AgBC₄N₄ in P4̄3m | HSE06+BSE | EB of the lowest-lying direct exciton 1.888 eV | first bright exciton energy EX 4.371 eV | index of refraction n at a wavelength of 589 nm accounting for electron-hole attraction 1.658
SrBi₂O₆ in P3̄1m, under 3 GPa pressure | HSE06+BSE | EB of the lowest-lying direct exciton 0.558 eV | first bright exciton energy EX 2.616 eV
LaTaO₄ in C2/c | HSE06+BSE (remark: doubtful) | EB of the lowest-lying direct exciton 0.813 eV | first bright exciton energy EX 5.040 eV | index of refraction n at a wavelength of 589 nm accounting for electron-hole attraction 2.157
CsScGeBr₆ in P312 | HSE06+BSE | EB of the lowest-lying direct exciton 1.215 eV | first bright exciton energy EX 2.674 eV | index of refraction n at a wavelength of 589 nm accounting for electron-hole attraction 2.226
Sr2ZrTiO6 in Pm | HSE06+BSE | EB of the lowest-lying direct exciton 1.892 eV | first bright exciton energy EX 4.032 eV | index of refraction n at a wavelength of 589 nm accounting for electron-hole attraction 1.940
LiGaSi₂O₆ in C222 | HSE06+BSE | EB of the lowest-lying direct exciton 1.347 eV | first bright exciton energy EX 5.512 eV | index of refraction n at a wavelength of 589 nm accounting for electron-hole attraction 1.655
Li₂MgHgF₆ in R3, uniaxial strain ∥ [0001]: +2% | HSE06+BSE | EB of the lowest-lying direct exciton 1.442 eV | first bright exciton energy EX 3.656 eV | index of refraction n at a wavelength of 589 nm accounting for electron-hole attraction 1.635
SrAl₂Ge₂O₈ in P3̄ | HSE06+BSE | EB of the lowest-lying direct exciton 0.989 eV | first bright exciton energy EX 4.880 eV | index of refraction n at a wavelength of 589 nm accounting for electron-hole attraction 1.717
InVO4 in Cmcm, +1.6% uniaxial strain along [100] | HSE06+BSE | EB of the lowest-lying direct exciton 1.038 eV | first bright exciton energy EX 3.756 eV | index of refraction n at a wavelength of 589 nm accounting for electron-hole attraction 2.105
MgH₄O₂Br₂ in C2/m | G0W0+BSE | EB of the lowest-lying direct exciton 0.755 eV | first bright exciton energy EX 6.911 eV | index of refraction n at a wavelength of 589 nm accounting for electron-hole attraction 1.671
theta-Al₂O₃, uniaxial strain ∥ [010]: -1.5% | HSE06+BSE | EB of the lowest-lying direct exciton 0.559 eV | first bright exciton energy EX 6.401 eV | index of refraction n at a wavelength of 589 nm accounting for electron-hole attraction 1.771; vs measured: unstrained Al2O3 (R-3c): exciton binding 0.13 eV (from a model of the critical points, by vacuum ultraviolet spectroscopy); unstrained Al2O3 (sapphire, R-3c): refractive index 1.77 (visible)
SrTiSi₂O₇ in Cmcm | HSE06+BSE | EB of the lowest-lying direct exciton 2.466 eV | first bright exciton energy EX 4.738 eV | index of refraction n at a wavelength of 589 nm accounting for electron-hole attraction 1.797